According to GGA-PBEsol, monoclinic TaW7 (space group C2/m, monoclinic) (-1.5% (001) biaxial strain) has a maximum first-shell W–neighbour separation r_max of 2.783 Å and a relative change in the (001) interplanar spacing of 1.450 %.
At the SevenNet-0 (machine-learned potential) level, tetragonal Sr2HfRuO6 (space group P4/mmm, tetragonal) (-1.6% (100) biaxial strain) shows an atomic volume of 13.2 Å^3/atom.
At the GGA-PBE level, cubic Li6HgCl8 (space group Fm-3m, cubic) (remark: doubtful) shows a hole effective mass (harmonic mean over directions) of 1.405 m₀.
According to PET-OMat-S (machine-learned potential), rhombohedral Mn2Ni4InSb (space group R-3m, rhombohedral) (+1% (0001) biaxial strain) has an E(ε) − E(0) of 2.247 meV per atom and a half-trace of the in-plane stress tensor (compression negative) of 2.575 GPa.
At the DFT-LDA level, monoclinic VSnS4 (space group C2/m, monoclinic) (+2.4% uniaxial deformation along [001], cell otherwise fixed) shows an electronic DOS in a window of about ±0.2 eV centered on the Fermi energy of 0.581 states/eV per atom, a highest spin magnetic moment among all atomic sites of 0.000 μ_B, a spin polarization near the Fermi level of 24.78 %, an E(ε) − E(0) of 5.189 meV per atom and a tension-positive uniaxial stress of 3.599 GPa.
According to PW91, an atomically thin sheet of MgZnPI (remark: doubtful) has an EA of 2.19 eV.
At the WC level, FeB-type YNi (space group Pnma) (+1.6% biaxial strain in the (001) plane) shows an electronic DOS in a window of about ±0.2 eV centered on the Fermi energy of 0.744 states/eV per atom.
According to GGA-PBE, tetragonal Ga2Al3As5 (space group I-4m2, tetragonal) (-1.6% (001) biaxial strain) (remark: doubtful) has an average ε_∞ of 11.26 and an orientationally averaged refractive index in the long-wavelength limit of 3.356.
At the r²SCAN level, tetragonal Ba2ZrPbO6 (space group I4/m, tetragonal) shows a theoretical E_g (direct) of 2.653 eV.
In the lab, W (Im-3m) shows a plasma energy of 6.41 eV (Drude fit by eye to infrared optical constants). In the lab, W (Im-3m) shows a product of resistivity and mean free path of 10.1 10⁻¹⁶ Ω m² (film, by Fuchs' model, Fuchs-Sondheimer fit of resistivity against thickness). At the r2SCAN+rVV10 level, W (space group Im-3m) shows an electronic DOS in a window of about ±0.2 eV centered on the Fermi energy of 0.387 states/eV per atom, an average v_F of 8.771 10⁵ m/s, a direction-averaged Drude plasma frequency of 7.686 eV and a ρ × λ (directional average) of 8.601 10⁻¹⁶ Ω m².
In the lab, SiO2 (amorphous) shows an electron mass of 0.5 m_e (film, tunnelling effective mass, thermally grown thin oxide, Fowler-Nordheim tunnelling). At the GGA-PBE level, monoclinic silicon dioxide (SiO2) (space group C2/c, monoclinic) shows an electron band mass of 0.55 m₀.
Experiment gives PtO (P42/mmc) a highest zone-centre phonon of 657 cm⁻¹ (B1g, highest of Raman-active modes only, Raman scattering). According to r²SCAN, tetragonal platinum monoxide (remark: without LO-TO splitting) has an ω_max(Γ) of 644 1/cm.
Experiment gives NbC (Fm-3m) a bulk modulus of 296 GPa. According to PET-OMAD-S (machine-learned potential), rock-salt niobium(IV) carbide (space group Fm-3m, cubic) has an incompressibility of 265 GPa.
According to GGA-PBEsol, tetragonal Na3In (space group I4/mmm, tetragonal) (at p = 2 GPa) has an atomic volume of 25.8 Å^3/atom.
In the lab, GeTe (R3m) shows a bulk modulus of 49.9 GPa. At the RPBE level, alpha-germanium monotelluride (space group R3m, rhombohedral) shows an incompressibility of 24 GPa.
According to vdW-DF-cx, trigonal HfZrSnO6 (space group P3m1, trigonal) has a theoretical E_g (direct) of 2.885 eV.
According to GGA-PBE, trigonal InGaAlP3 (space group P3m1, trigonal) (-1% (10-10) biaxial strain) has an atomic volume of 22.4 Å^3/atom.
At the GGA-PBE level, NaCl-type lanthanum arsenide (+4.5% biaxial (001) strain at constant perpendicular cell length) shows a mean NN distance of 3.098 Å, a min. As–1NN distance of 3.098 Å and a maximum first-shell As–neighbour separation r_max of 3.237 Å.
At the DFT-LDA level, Ba2TiSnO6 (space group P4/mmm) (+0.5% biaxial strain in the (001) plane) shows an electron band mass of 0.27 m₀.
At the GGA-PBEsol level, vacancy-ordered double perovskite caesium hafnium iodide (remark: doubtful) shows a hole effective mass (harmonic mean over directions) of 0.789 m₀.
At the SCAN level, an atomically thin sheet of gold monochloride (AuCl) (remark: doubtful: the differences between the cells may be largely numerical noise or rounding) shows an electron band mass of 3.05 m₀.
At the GGA-PBE level, hexagonal TaNbN2 (space group P-6, hexagonal) (remark: doubtful) shows an electronic DOS in a window of about ±0.4 eV centered on the Fermi energy of 0.131 states/eV per atom.
According to rev-vdW-DF2, monoclinic PbWSe4 (space group P2/m, monoclinic) has a ΔH_f of -0.23 eV atom⁻¹.
At the GFN1-xTB (tight binding) level, In3P2As (space group I-4m2) shows an atomic volume of 27.0 Å^3/atom.
At the HSE06@PBE level, Ca2MgMoO6 (space group I4/m) shows a theoretical bandgap energy of 4.17 eV.
In experiments on unstrained GeHfO4 (I41/a), the volume is 10.34 Å³/atom (diffraction). According to GGA-PBEsol, monoclinic GeHfO4 (space group P2_1/m, monoclinic) (+1.5% uniaxial deformation along [100]) (remark: doubtful: the cell may not be fully relaxed) has an atomic volume of 17.7 Å^3/atom.
At the GGA-PBEsol level, Mo3Cr3Pb2 (space group R32) shows a density of 11.48 g cm⁻³, a mean NN distance of 2.557 Å, an a of 7.149 Å, a c of 8.413 Å and an average of the 12 shortest interatomic distances from the Pb site of 2.805 Å.
According to rSCAN, cubic CsRbSnI6 (space group F-43m, cubic) has a theoretical E_g (direct) of 0.151 eV.
At the rVV10 level, trigonal TiNbMoN3 (space group P3m1, trigonal) shows an electronic DOS in a window of about ±0.2 eV centered on the Fermi energy of 0.446 states/eV per atom.
At the PET-OMat-S (machine-learned potential) level, rhombohedral Ca2BVO6 (space group R3, rhombohedral) shows a lowest ω_opt(Γ) (< 0 if imaginary) of 115.7 1/cm.
At the GGA-PBEsol level, rhombohedral SnGe (space group R-3m, rhombohedral) (+1.5% (0001) biaxial strain) (remark: doubtful: the k-mesh, or the interpolation on it, may be too coarse) shows an electronic DOS in a window of about ±0.2 eV centered on the Fermi energy of 0.056 states/eV per atom.
According to GGA-PBEsol, Y3AlN4 (space group Cmmm) has a theoretical bandgap energy of 0.30 eV.